Within r2SCAN+D3(BJ), Si3As4 [P31c] (remark: doubtful: it includes the strain energy of another functional's geometry) is found to have an E_form of 0.10 eV per atom. Experimentally, LaGa2 (P6/mmm) has a formation enthalpy of -208 kJ/mol, or -0.717 eV per atom (give or take 0.025, by direct synthesis calorimetry). LaGa2 [P6/mmm] was studied in DFT (PBE), where its E_form equals -0.70 eV per atom. Within LAK, K3ClI2 [P-3m1] (remark: doubtful: it includes the strain energy of another functional's geometry) is found to have an E_form of -1.97 eV per atom. Within DFT (PBE), sodium cuprate(III) [Cmc2_1] is found to have an E_form of -0.91 eV per atom. Within DFT (PBE), SrCaPt6O8 [Pm-3] is found to have an E_form of -1.04 eV per atom. La2MnTiO6 [Fm-3m] was studied in DFT-LDA, where its E_form equals -3.34 eV per atom. ordered AlAs0.5Sb0.5 [P-4m2] was studied in r2SCAN meta-GGA, where its E_form equals -0.41 eV per atom. Within DFT (PBE), SnGe2Se3 [P3m1] is found to have an E_form of -0.29 eV per atom. Within rSCAN, NbWSe4 [P-3m1] (remark: doubtful: it includes the strain energy of another functional's geometry) is found to have an E_form of -0.78 eV per atom. Experiment gives MgGeO3 (phase not stated) a formation enthalpy of -1208.3 kJ/mol (298 K). Within DFT (PBE), clinopyroxene magnesium metagermanate [C2/c] is found to have an E_form of -2.11 eV per atom. Within PW91, GaAlPSb [P3m1] (remark: doubtful: it includes the strain energy of another functional's geometry) is found to have an E_form of -0.30 eV per atom. Within SevenNet-l3i5 (machine-learned potential), NaLaTa2O7 [P4/mmm] is found to have an E_form of -2.86 eV per atom. Li6SbPTe8 [Amm2] was studied in DFT (PBE), where its E_form equals -0.45 eV per atom. MoRe2O9 [P4/mmm] was studied in DFT (PBEsol), where its E_form equals -1.77 eV per atom. Within PBE+U, Gd3La5Ir2Pb2 [F-43m] is found to have an E_form of -0.52 eV per atom. Within PBE+U, perovskite lutetium nickelate [Pnma] is found to have an E_form of -2.55 eV per atom.